Simulation summary

| crystal | symmetry | case | method | remark | result | measured |
|---|---|---|---|---|---|---|
| La4Os12Ir3As49 | R-3 | - | r2SCAN | - | bulk modulus K 139 GPa | - |
| B4 Cs3 K1 Na8 O12 | #25 | - | r2SCAN | - | modulus of elasticity in shear 24 GPa; Young's modulus (Y) 63 GPa | - |
| Ir1 Se3 Tb1 | #62 | - | r2SCAN+rVV10 | - | V/N 20.9 Å³/atom | - |
| CaGaTaO5 | C2/c | (001) surface, against: SiC | band alignment (HSE06, as a correction to r2SCAN) | about 0.3 eV more on a face of like energy | minimum band offset relative to cubic SiC at the most stable surface (HSE06) 1.15 eV | - |
| Ga1 Li1 Te2 | #33 | - | r2SCAN | - | bulk modulus K 29 GPa | - |
| La16Ni8O33 | P-4 | - | r2SCAN+U | - | enthalpy of formation -3.00 eV/atom | - |
| vacancy-ordered double perovskite Cs<sub>2</sub>PtI<sub>6</sub>(111) slab | - | - | r2SCAN | - | specific surface energy 0.08 J/m² | - |
| As1 Li1 O6 Te1 | #102 | - | r2SCAN | - | density 5.76 g/cm3; energy above the lowest-energy combination of other phases 33 meV atom⁻¹; cohesive energy (E<sub>coh</sub>) 3.98 eV/atom | - |
| N1 O1 Ti2 | #166 | - | r2SCAN | - | V/N 9.7 Å³/atom | - |
| Ca1 Sb2 Zn2 | #164 | - | HSEsol | - | V/N 24.9 Å³/atom | volume 25.50 Å³/atom (diffraction) |
| N3 Ta1 Ti2(10-11) slab | #194 | - | r2SCAN | - | specific surface energy 2.26 J/m² | - |
| Ru5 Si1 | #189 | compare: mixture | PBEsol against the same mixture relaxed again | - | formation energy with respect to competing phases (PBEsol) 185 meV atom⁻¹ | - |
| S27 Ta13(0001) slab | #146 | - | r2SCAN+rVV10 | - | specific surface energy 0.13 J/m² | - |
| Al1 Ca1 Li2 Lu1 Mg1 N4 | #7 | - | r2SCAN | - | magnetic moment per atom 0.00 μB per atom | - |
| B2 Hf1 O5 | #14 | - | HSE06 | - | enthalpy of formation -2.93 eV/atom | - |
| DyTiO3Cl | C2/m | - | r2SCAN+rVV10 | 4f moments left out | magnetic moment per atom 0.00 μB per atom | - |